Sn3IrRh2Gd3 in P-62m by DFT (r2SCAN) => mass per unit volume 10.55 g/cc, energy above the convex hull of competing phases 3 meV per atom, cohesive energy (E_coh) 5.32 eV per atom, Fermi-level density of states 0.53 per eV per atom
NaFeN2 in I-42d by DFT (r2SCAN) => mass per unit volume 3.61 g/cc, cohesive energy (E_coh) 3.84 eV per atom, Fermi-level density of states 0.336 per eV per atom
defect chalcopyrite cadmium indium telluride in I-4 by hybrid DFT (HSE06) => average volume per atom 36.4 Å³/atom; vs experiment: volume 34.10 Å³/atom (diffraction)
tetragonal yttrium niobate in I41/a by DFT (r2SCAN) => mass per unit volume 5.50 g/cc, cohesive energy (E_coh) 7.11 eV per atom; vs experiment: density 5.7 g/cm³ (fergusonite, tetragonal, natural mineral)
Y3SbSe6 in P21/m by r2SCAN+rVV10 => ΔHf -1.68 eV per atom
Y3RbTe5 in C2/m by hybrid DFT (HSE06) => theoretical band-gap energy 1.55 eV
NbB2 (niobium diboride) in P63/mmc by DFT (r2SCAN) => ΔHf -0.26 eV per atom; vs experiment: NbB2 (P6/mmm): formation enthalpy -60 kcal/mol (298 K)
W2Ta3Ge3C in P63/mcm by DFT (r2SCAN) => ΔHf -0.23 eV per atom